Calculated properties

Calculations on Cd2SeTe (R3m) (-1.2% biaxial strain in the (0001) plane) with PBE yield a lattice constant a of 4.479 Å, a lattice constant c of 22.41 Å, a density of 5.520 g/cm³, a mean distance to the nearest neighbour of 2.719 Å, a shortest distance from Cd to its first shell of neighbours of 2.675 Å and a longest distance from Cd to its first shell of neighbours of 2.858 Å.

Experimentally, Au (P63/mmc) has a volume of 17.77 Å³/atom (diffraction). With PBE, we obtain for hcp Au (P63/mmc) a volume of 17.9 Å³ per atom.

Calculations on Ge2N2O (Cmc21) with r2SCANh yield a theoretical smallest direct gap of 4.346 eV.

With PBE, we obtain for ordered Zr0.4Ti0.6N (R-3m) (P = 6 GPa) a density of states within about 0.2 eV of the Fermi level of 0.383 states/eV per atom.

With PBE, we obtain for SiCO4 (P21) (ε_biax = +2.4% in the (010) plane) an energy relative to the unstrained cell of 6.043 meV/atom and a mean in-plane stress, positive in tension of 3.783 GPa.

With PBE, we obtain for AlZrCN (P4/mmm) (ε_biax = +1.5% in the (001) plane) a density of states within about 0.2 eV of the Fermi level of 0.250 states/eV per atom, an energy relative to the unstrained cell of 7.215 meV/atom and a mean in-plane stress, positive in tension of 6.656 GPa.

With PBE+D3, we obtain for ordered Rb0.5Li1.5O (P-3m1) (remark: doubtful: it includes the strain energy of another functional's geometry) an energy of formation of -1.41 eV per atom.

Calculations on ScBN2 (R32) (at 12 GPa) with rev-vdW-DF2 yield a lattice constant a of 4.927 Å, a lattice constant c of 17.38 Å, a density of 3.426 g/cm³, a mean distance to the nearest neighbour of 1.594 Å and a mean distance from the Sc site to its 3 nearest neighbours of 2.003 Å.